Compound  Space group  Case  experimental value  Method  Remark  Result
stishovite (SiO2)  P4_2/mnm  (100)-oriented surface, t_film = 12.7 Å  -  GGA-PBE  -  average distance from each atom to its closest neighbor 1.753 Å; slab thickness d between the centres of the outermost atoms 12.39 Å; minimum distance between any two atoms 1.698 Å
CrNiTe2  -  (11-20)-oriented film, thickness ≈ 8 Å  -  LDA  -  density of states within about 0.2 eV of the Fermi energy 0.781 states/eV per atom; spin polarization near EF 27.32 %; maximum local spin moment 3.527 Bohr magnetons
AlIn2GaP3As  Cm  -  -  SevenNet-0 (machine-learned potential)  -  volume per atom 24.0 Å^3/atom
corundum-type In2O3  R-3c  -  a = 5.487, c = 14.51 Å (α, corundum)  r²SCAN  -  a 5.508 Å; unit-cell parameter c 14.56 Å
RuNi2Si6  Immm  (001) surface, 5.8 Å film  -  r²SCAN  doubtful: it includes the strain energy of another functional's geometry  surface energy per unit area 1.78 J/m²
PtCuAl2  P2_1  (001)-oriented surface, t_film = 4.8 Å  -  GGA-PBEsol  -  density of states within about 0.2 eV of the Fermi energy 0.365 states/eV per atom
InAl3As4  Amm2  -  -  PBE+D3(BJ)  -  calculated largest energy gap near the Fermi level 0.975 eV; calculated E_LUMO − E_HOMO 0.975 eV
rocksalt PbSe  -  -  smallest direct gap = 0.29 eV (rocksalt, 300 K)  LDA  -  calculated Eg^dir 0.322 eV
half-Heusler YAuSn  F-43m  neutral antisite Y on the Au sublattice (Y(Au)), 24-atom cell, μi = μi(pure element)  -  r²SCAN  -  E_form 4.51 eV
GaAl5PAs5  Pm  neutral F at an interstitial site (F(i)), 24-atom cell, μi = μi(pure element)  -  RPBE  doubtful: it includes the strain energy of another functional's geometry  E_form -1.83 eV
Mn4Al11  P-1  Zn substitutional on Al (Zn(Al)) (site 3 of 6), site fraction 1/22  -  PET-OMat-S+D3(BJ) (machine-learned potential)  -  energy of substitution 0.55 eV
SrCaSi  Pnma  -  a = 8.108, b = 4.944, c = 9.17 Å (diffraction, on the paper's own axes)  GGA-PBEsol  -  a 7.979 Å; unit-cell edge length b 4.891 Å; unit-cell parameter c 9.016 Å; mass per unit volume 2.941 g/cm³; average distance from each atom to its closest neighbor 3.085 Å; minimum distance between any two atoms 3.008 Å